Simulation summary

formula; symmetry; system; theory; remark; result; measured
MnSb₂F₁₂; P1̄, no. 2; -; rev-vdW-DF2; -; average volume per atom 14 Å³ per atom; volume = 14.37 Å³/atom (diffraction)
RuCuBaAs₂; I4̄m2, no. 119; +1.5% equibiaxial strain in (001); LAK; -; theoretical bandgap energy 0.0 eV; -
Al₈AgCuNi₂Pt₄; Imm2, no. 44; +2% equibiaxial strain in (001); PET-OMat-S (machine-learned potential); -; "E_strained − E_unstrained 4.451 meV atom⁻¹; mean in-plane normal stress in the tension-positive convention 2.596 GPa"; -
Ca2TiNbO6; P4/mmm; -; SevenNet-0 (machine-learned potential); -; formation energy from the elements -2.9 eV per atom; -
Ni₃PtGeSi₃; Pm, no. 6; +2% equibiaxial strain in (010); PBEsol; -; near-Fermi-level density of states (DOS, window half-width ≈ 0.2 eV) 0.337 states/eV per atom; -
C₅Si; P3m1, no. 156; +1.5% equibiaxial strain in (0001); PBE; -; effective mass of electrons 0.43 m₀; -
Mo2SbS2; P21/m; -3% uniaxial strain along [001]; PBE; -; "first-shell Mo bond distance (max.) 2.868 Å; avg. transverse strain εT 0.760 %"; -
Sn₄Ge₃; C2/m, no. 12; +2.4% equibiaxial strain in (010); r2SCAN+rVV10; -; near-Fermi-level density of states (DOS, window half-width ≈ 0.2 eV) 0.479 states/eV per atom; -
BaPtSb; P-6m2; -; WC; -; near-Fermi-level density of states (DOS, window half-width ≈ 0.2 eV) 0.675 states/eV per atom; -
AlGa₂YO₆; R3, no. 146; -; SevenNet-l3i5 (machine-learned potential); -; bulk modulus B0 163 GPa; -
LuH₃O₃; P6₃, no. 173; -3% equibiaxial strain in (112̄0); PBEsol; -; "hole conductivity effective mass (directional harmonic mean) 1.099 m₀; E_strained − E_unstrained 7.136 meV atom⁻¹; mean in-plane normal stress in the tension-positive convention -3.993 GPa"; -
Fe₂YLaO₆; P3̄m1, no. 164; -; SevenNet-l3i5 (machine-learned potential); not the ground state; bulk modulus B0 147 GPa; -
ordered BaCuP₀.₅Sb₀.₅; P6̄m2, no. 187; -1% equibiaxial strain in (0001); PBEsol; -; "cell length a 4.305 Å; lattice constant c 9.453 Å; volumetric mass density 6.070 g/cc; average distance from each atom to its closest neighbor 2.766 Å; d_min(Ba–first shell) 3.327 Å; first-shell Ba bond distance (max.) 3.535 Å"; -
CoCuYBaO₅; P4mm, no. 99; +3% strain along [100], no Poisson relaxation; PBE; doubtful; degree of spin polarisation around EF -48.11 %; -
CuAu-type In₀.₅Ga₀.₅As; -; at 1.5 GPa; revTPSS; -; average volume per atom 25 Å³ per atom; -
β-Cu₂BaS₂; -; -; r2SCAN; -; "shear modulus (VRH average) 31.99 GPa; Young's modulus E in the Hill approximation 83.67 GPa; c11 140.0 GPa; c12 26.78 GPa; c13 49.49 GPa"; -
hexagonal lanthanum oxide; P3̄m1, no. 164; -0.5% equibiaxial strain in (0001); PBE; -; "cell length a 3.918 Å; lattice constant c 6.220 Å; volumetric mass density 6.543 g/cc; average distance from each atom to its closest neighbor 2.435 Å; d_min(La–first shell) 2.360 Å; first-shell La bond distance (max.) 2.736 Å"; "unstrained La2O3 (A-type, P-3m1): a = 3.939, c = 6.128 Å; unstrained La2O3 (P-3m1): density = 6.51 g/cm³ (theoretical full density)"
Al₅Cu; P3̄m1, no. 164; [0001] axis strained uniaxially by -1.5%; EAM (force field); without LO-TO splitting; highest optical phonon frequency at Γ 294 cm^-1; -
TiSiO₄ (titanium orthosilicate); Cmmm, no. 65; -; PBE; -; "shear modulus (VRH average) 144.5 GPa; Young's modulus E in the Hill approximation 359.9 GPa"; -
CrB-type calcium monosilicide; -; -; PBE; -; "near-Fermi-level density of states (DOS, window half-width ≈ 0.2 eV) 0.439 states/eV per atom; average band velocity magnitude at EF 3.406 10⁵ m/s"; -
AlGa3O6; Cm; -; HSE06@PBE; -; theoretical bandgap energy 4.5 eV; Al0.5Ga1.5O3 (alloy, monoclinic beta, C2/m): band gap = 5.15 eV (film, XPS energy loss onset)
PbSi₃Ge₄; P4̄m2, no. 115; -; PW91; doubtful; near-Fermi-level density of states (DOS, window half-width ≈ 0.2 eV) 0.072 states/eV per atom; -
In4SeS3; Pm; -; PBE; -; effective mass of electrons 0.23 m₀; -
BiSbSTe₂; -; 2D form, isotropic in-plane strain of -1%; PBE; -; "average distance from each atom to its closest neighbor 2.966 Å; out-of-plane distance between the outermost atoms 7.102 Å; d_min(Bi–first shell) 2.974 Å; first-shell Bi bond distance (max.) 3.055 Å"; -
Bi₂Te₂S; R3̄m, no. 166; (0001)-plane biaxial strain: +3.6%, cell clamped out of plane; PBEsol+D3(BJ); without LO-TO splitting; highest optical phonon frequency at Γ 185 cm^-1; -
PtZrGe; F4̄3m, no. 216; -; PET-MAD-S 1.6+D3(BJ) (machine-learned potential); without LO-TO splitting; highest optical phonon frequency at Γ 210 cm^-1; -
NbSi; Cmmm, no. 65; -; PBE; -; theoretical bandgap energy 0.0 eV; -
Cu₂NaBr₃; Cmcm, no. 63; -; PBEsol; -; hole conductivity effective mass (directional harmonic mean) 1.792 m₀; -
HfSSe; P-3m1; at 2 GPa; rev-vdW-DF2; -; average volume per atom 22 Å³ per atom; -
MnHgLiF₆; C2/c, no. 15; -; PBE+U; -; "cell length a 5.446 Å; lattice parameter b 8.945 Å; lattice constant c 10.12 Å; β angle of the conventional unit cell 90.90 deg"; -
SnPbSSe; Pmm2, no. 25; [001] axis strained uniaxially by -3%; PBEsol; -; "cell length a 4.247 Å; lattice parameter b 5.918 Å; lattice constant c 4.147 Å; volumetric mass density 6.959 g/cc; average distance from each atom to its closest neighbor 2.866 Å; d_min(Se–first shell) 2.950 Å"; -
ordered Ga₀.₅Al₀.₅N; R3m, no. 160; -; PBEsol; -; average volume per atom 11 Å³ per atom; -